First-principles data

LiReO4 in Cmcm, orthorhombic by r²SCAN+rVV10 => volume per atom 12.8 Å^3/atom; vs experiment: LiReO4 (P-1): volume = 14.47 Å³/atom (diffraction)
CaGaO(BO3) in Ccc2 by DFT (r2SCAN) => volume per atom 13.4 Å^3/atom; vs experiment: volume = 13.38 Å³/atom (diffraction)
LaVO2N in Pna2_1, orthorhombic by DFT (r2SCAN) => volume per atom 12.1 Å^3/atom
Cs2YAlF6 in Fm-3m, cubic by DFT (r2SCAN) => volume per atom 20.8 Å^3/atom
TmPd2Sb in Fm-3m, cubic by DFT (r2SCAN) => volume per atom 18.9 Å^3/atom
orthorhombic LaInO3 by hybrid DFT (HSE06) => volume per atom 14.0 Å^3/atom; vs experiment: volume = 13.97 Å³/atom (295 K, diffraction)
TlAg3O3 in R3m, rhombohedral by DFT (r2SCAN) => volume per atom 17.3 Å^3/atom
LiCoP3O9 in P1, triclinic by r²SCAN+U => volume per atom 11.1 Å^3/atom